DFT results

We ran r2SCAN on Zr$_{6}$In$_{3}$C$_{2}$As in Cm and found that its density of states within about 0.4 eV of the Fermi energy is 0.450 states/eV per atom, its max. Γ phonon freq. (computed cell) is 525.8 cm⁻¹ and its Zr$_{2}$InAs–Zr$_{2}$InC mixing energy (R3m endmembers as reference) is 61.43 meV atom⁻¹. When hexagonal Ni$_{3}$Sn (+1.6% biaxial strain parallel to (0001)) is calculated with PBEsol, the volume per atom is 12.7 Å3/atom. Experiment gives unstrained Ni3Sn (P63/mmc) a volume of 12.89 Å³/atom (diffraction). We ran r2SCAN on KBa2SbO in P4/mmm (remark: without LO-TO splitting) and found that its highest-frequency Γ mode without LO–TO splitting is 288 cm⁻¹. When ordered Zr$_{0.5}$Ti$_{0.5}$Al$_{3}$ in P-6m2 is calculated with HSE06, the calculated E$_{gap}$ is 0.00 eV. When ZrSi$_{2}$C$_{3}$ in I-4m2 is calculated with PET-OMAD-S (machine-learned potential), the softest optical mode frequency at q = 0 (negative if unstable) is 173.2 cm⁻¹. When TaS$_{2}$H in R3m is calculated with HSE06+D3 (remark: without LO-TO splitting), the highest-frequency Γ mode without LO–TO splitting is 1529 cm⁻¹. When the Sc-Co-Ni compound Sc$_{5}$Co$_{4}$Ni in P4/mmm (uniaxial strain ε = +0.8% along [100]) is calculated with r2SCAN, the lattice parameter c is 15.60 Å, the theoretical density is 5.533 g cm⁻³, the mean distance to the closest neighbouring atom is 2.710 Å, the shortest Co–neighbor distance in the first coordination shell is 2.691 Å, the d$_{max}$ from Co to its first coordination shell is 2.752 Å and the mean transverse normal strain is -0.174 %. When the magnesium silver titanium sulfide MgAg$_{2}$TiS$_{4}$ in I-42m is calculated with PBEsol, the volume per atom is 22.0 Å3/atom. We ran PBEsol on the yttrium scandium aluminum nitride YSc$_{2}$AlN$_{4}$ in R3m and found that its elastic modulus C$_{44}$ is 132.8 GPa, its Poisson's ratio (Hill) is 0.233, its longitudinal acoustic velocity (polycrystalline average) is 8.900 km/s, its speed of sound (shear waves, polycrystal) is 5.254 km/s and its Debye temperature derived from elastic moduli is 774.3 K. When Sr$_{6}$Bi$_{3}$IBr$_{2}$ in C2/m is calculated with r2SCAN, the volume per atom is 39.2 Å3/atom. When the Na-Au-Bi compound Na$_{2}$AuBi in Cmcm is calculated with PBEsol, the unit-cell parameter a is 9.459 Å, the b is 7.600 Å, the lattice parameter c is 5.814 Å, the theoretical density is 7.182 g cm⁻³ and the mean distance to the closest neighbouring atom is 2.979 Å. In the lab, it shows a = 9.447 Å (single crystal, single-crystal X-ray diffraction, on the paper's own axes). When Sr$_{4}$As$_{2}$BrI in R-3m is calculated with PET-OMat-S (machine-learned potential), the volume per atom is 35.4 Å3/atom.